First-principles data

Within PBE, B1 MnO is found to have a calculated band gap Eg of 0.85 eV. Experimentally, it has a band gap of 4.1 eV (powder, O K-edge x-ray emission and absorption).